In the lab, ZrNiSn (F-43m) shows a volume of 19.04 Å³/atom (diffraction). rev-vdW-DF2 gives orthorhombic zirconium nickel stannide (ZrNiSn) (Cmcm) a cell volume per atom of 19 Å³ per atom. When unstrained AgAlSe2 (I-42d) is measured, the volume is 23.83 Å³/atom (diffraction). r²SCAN predicts that tetragonal silver aluminum diselenide (AgAlSe$_{2}$) (P$\bar{4}$m2) (+1.5% (001) biaxial strain) has a cell volume per atom of 25 Å³ per atom. r²SCAN predicts that trigonal CaHfN$_{2}$O$_{8}$ (P$\bar{3}$) has a cell volume per atom of 11 Å³ per atom. r²SCAN gives tetragonal Au$_{4}$Ag$_{4}$Ge (I4/mmm) a cell volume per atom of 17 Å³ per atom. GGA-PBEsol predicts that orthorhombic Ag$_{2}$CaSiS$_{4}$ (Pmn2$_{1}$) (+1.5% (001) biaxial strain) has a cell volume per atom of 23 Å³ per atom. GGA-PBEsol gives orthorhombic CoNi$_{3}$Cu$_{4}$ (Cmm2) a cell volume per atom of 11 Å³ per atom. PET-MAD-S 1.6 (machine-learned potential) predicts that trigonal Sr$_{3}$Au$_{2}$Zn$_{2}$As$_{4}$ (P$\bar{3}$m1) has a cell volume per atom of 24 Å³ per atom. PET-OMAD-S (machine-learned potential) gives Zr2WNb2C5 (R-3m) a cell volume per atom of 11 Å³ per atom. rVV10 gives triclinic C$_{6}$H$_{12}$Te$_{2}$ (P$\bar{1}$) a cell volume per atom of 11 Å³ per atom. Experimentally, LuTe (Fm-3m) has a volume of 26.48 Å³/atom (diffraction). GGA-PBEsol gives hexagonal lutetium monotelluride (LuTe) (P$\bar{6}$m2) a cell volume per atom of 27 Å³ per atom. HSE gives tetragonal Ni$_{3}$Pt$_{4}$Cu (P4/mmm) (remark: doubtful) a cell volume per atom of 14 Å³ per atom. r²SCAN+D3(BJ) gives HfPtS4 (P-3m1) a cell volume per atom of 20 Å³ per atom.